First-principles data

## tetragonal AlPO₄ (aluminium orthophosphate) (space group I4̄, No. 82)
r²SCAN+D4 results
cell volume per atom: 14.8 Å³/atom
experimental value: volume = 12.94 Å³/atom (diffraction)

## monoclinic barium carbonate (space group P2₁/m, No. 11), at a pressure of 8 GPa
MACE-MPA-0 (machine-learned potential) results
cell volume per atom: 12.6 Å³/atom
experimental value: BaCO3 (Pnma) at ambient pressure: volume = 15.22 Å³/atom (diffraction)

## orthorhombic MnFeAl (space group Fmm2, No. 42)
rev-vdW-DF2 results
cell volume per atom: 11.3 Å³/atom

## rhombohedral SrCrF₆ (space group R3̄, No. 148)
PBEsol results
remark: doubtful: it relaxed to a cell whose proportions differ from the given one's by over 8%
cell volume per atom: 17.2 Å³/atom
experimental value: SrCrF6 (R-3m): volume = 12.52 Å³/atom (diffraction)

## hexagonal SrAuSb (space group P6̄m2, No. 187), -0.8% uniaxial deformation along [112̄0]
BEEF-vdW results
cell volume per atom: 29.6 Å³/atom
experimental value: unstrained SrAuSb (P63/mmc): volume = 27.40 Å³/atom (diffraction)

## hexagonal TiAl₂ (space group P6₂22, No. 180)
PET-MAD-S 1.6 (machine-learned potential) results
cell volume per atom: 16.5 Å³/atom
experimental value: TiAl2 (Cmmm): volume = 16.09 Å³/atom (diffraction)

## monoclinic SnHf₂SiO₈ (space group C2/m, No. 12)
r2SCAN results
cell volume per atom: 11.2 Å³/atom

## MgZn2CdS2Se2 (space group Pm)
PBEsol results
cell volume per atom: 22.9 Å³/atom

## monoclinic Pt₂Ge₂TeS (space group P2₁, No. 4)
GAM results
cell volume per atom: 20.5 Å³/atom

## tetragonal MgHgGe₂P₄ (space group I4̄, No. 82)
PBEsol results
cell volume per atom: 22.0 Å³/atom

## tetragonal NiTa (space group P4/nmm, No. 129)
SevenNet-l3i5 (machine-learned potential) results
cell volume per atom: 14.4 Å³/atom

## trigonal NaInSe₂ (space group P3̄m1, No. 164), (0001) biaxial strain, ε = -2%
PET-OMat-S (machine-learned potential) results
cell volume per atom: 24.4 Å³/atom
experimental value: unstrained NaInSe2 (R-3m): volume = 23.79 Å³/atom (diffraction)

## trigonal AgAlSe₂ (silver aluminium diselenide) (space group P3m1, No. 156), (0001) biaxial strain, ε = -0.5%
LDA results
cell volume per atom: 20.2 Å³/atom
experimental value: unstrained AgAlSe2 (I-42d): volume = 23.83 Å³/atom (diffraction)

## tetragonal ordered Cd₀.₄Hg₀.₆Te (space group I4̄m2, No. 119)
Stillinger-Weber (force field) results
cell volume per atom: 33.8 Å³/atom

## monoclinic BaSrGeSe₄ (space group Pm, No. 6)
r2SCAN results
cell volume per atom: 30.3 Å³/atom

## tetragonal Al₂TeSe₄ (space group I4/m, No. 87), (001) biaxial strain, ε = +1%
LDA results
cell volume per atom: 24.5 Å³/atom

## cubic Cs₃OI (space group Pm3̄m, No. 221)
HSE06 results
cell volume per atom: 41.2 Å³/atom

## orthorhombic AlB₃AsSb₃ (space group Pmm2, No. 25)
LDA results
cell volume per atom: 18.6 Å³/atom

## HfSn3Zr4P2 (space group Fmmm)
MACE-MPA-0 (machine-learned potential) results
cell volume per atom: 24.4 Å³/atom

## YNiGa (space group P-6m2)
AM05 results
cell volume per atom: 18.0 Å³/atom

## NaLiH4O2BrI (space group Pm), at 8 GPa
PBEsol+D3(BJ) results
cell volume per atom: 11.6 Å³/atom

## orthorhombic CsRbLi₄AsP (space group Pmm2, No. 25)
PBEsol+D3(BJ) results
cell volume per atom: 23.0 Å³/atom

## monoclinic CdZn₂HgSeTe₃ (space group Cm, No. 8), (001) biaxial strain, ε = +2%
BEEF-vdW results
cell volume per atom: 32.7 Å³/atom

## stannite Cu₂HgGeS₄
PET-OMAD-S (machine-learned potential) results
cell volume per atom: 19.4 Å³/atom
experimental value: volume = 19.84 Å³/atom (diffraction)

## tetragonal TiVN (space group P4/mmm, No. 123)
SCAN+rVV10 results
cell volume per atom: 11.3 Å³/atom

## cubic Cs₂KIrBr₆ (space group Fm3̄m, No. 225)
PET-OMAD-S (machine-learned potential) results
cell volume per atom: 34.0 Å³/atom

## trigonal Sc₃N₂ (space group P3̄m1, No. 164), (0001) biaxial strain, ε = +1.5%
r2SCAN results
cell volume per atom: 14.5 Å³/atom

## rhombohedral ordered Mg₀.₈Zn₀.₂Se (space group R3̄m, No. 166)
AM05 results
cell volume per atom: 19.9 Å³/atom

## rhombohedral InAl₄P₄As (space group R3m, No. 160), +2% uniaxial deformation along [11̄00]
GFN1-xTB (tight binding) results
cell volume per atom: 22.6 Å³/atom

## orthorhombic TaMoN₂ (space group Pmma, No. 51)
optB86b-vdW results
cell volume per atom: 10.4 Å³/atom

## tetragonal RhCu₂Al (space group I4/mmm, No. 139)
PBEsol results
cell volume per atom: 12.5 Å³/atom

## orthorhombic ferrous disulfide
PET-OMat-S (machine-learned potential) results
cell volume per atom: 13.6 Å³/atom
experimental value: volume = 13.61 Å³/atom (diffraction)